Computed values

(11-20) NaBiTe₂ surface [#160], d_slab = 10.5 Å | PBE0@PBE | computed Eg^dir: 2.200 eV
WSSe [R3m] | PBE+rVV10L | computed Eg^dir: 1.811 eV; vs experiment: WSSe (alloy, P63/mmc): optical gap 1.77 eV (1 layer, micro-photoluminescence peak)
(11-20) ordered ZnSe₀.₅Te₀.₅ surface [#156], d_slab = 6.1 Å | PW91 | computed Eg^dir: 2.279 eV; vs experiment: bulk ZnSe0.5Te0.5 (alloy, F-43m): band gap 2.3 eV
orthorhombic BaCl2 [Pnma], (010) surface, 7.0 Å film | GGA-PBEsol | computed Eg^dir: 5.168 eV
greenockite (CdS) | GGA-PBEsol | computed Eg^dir: 1.086 eV; vs experiment: band gap 2.45 eV (wurtzite, direct)
argutite (GeO₂), (100) slab, d_slab = 8.9 Å | LAK | computed Eg^dir: 3.171 eV; vs experiment: bulk GeO2 (rutile, P42/mnm): band gap 4.6 eV
(010) Mg₃ZnCd₂Te₆ surface [#8], d_slab = 6.8 Å | HSE06@PBE | computed Eg^dir: 2.612 eV
ordered Hf₀.₇₅Ti₀.₂₅S₀.₂₅Se₁.₇₅ [#8] | PBE+D3(BJ) (remark: doubtful: the gap is so narrow that the bands may be crossed or inverted) | computed Eg^dir: 0.101 eV
(10-10) wurtzite AlSb surface, d_slab = 11.3 Å | HSE06@PBE | computed Eg^dir: 1.631 eV; vs experiment: bulk AlSb (phase not stated): smallest direct gap 2.3 eV (0 K, at zone centre)
SnO [#31], two-dimensional crystal, 4 monolayers | rVV10 | computed Eg^dir: 2.180 eV; vs experiment: bulk SnO (P4/nmm): smallest direct gap 2.27 eV
(110) chalcopyrite ZnSnP₂ surface, d_slab = 4.0 Å | HSE06@PBE | computed Eg^dir: 2.213 eV; vs experiment: bulk ZnSnP2 (I-42d): band gap 1.45 eV (298 K)
BN [#187] | DFT-LDA | computed Eg^dir: 4.361 eV; vs experiment: BN (hexagonal (h-BN), P63/mmc): smallest direct gap 6.4 eV (film, 300 K, photocurrent spectroscopy)
(11-20) GaAl₂As₃ surface [#156], d_slab = 8.0 Å | DFT-LDA | computed Eg^dir: 1.382 eV
(110) cubic GaAs surface, d_slab = 22.0 Å | r²SCAN | computed Eg^dir: 1.143 eV; vs experiment: bulk GaAs (F-43m): band gap 1.42 eV (300 K, bulk)
Mg5CdO6 [C2/m], (100) surface, 9.2 Å film | GGA-PBE | computed Eg^dir: 0.990 eV
BaNCSCl [#11] | GLLB-SC | computed Eg^dir: 6.644 eV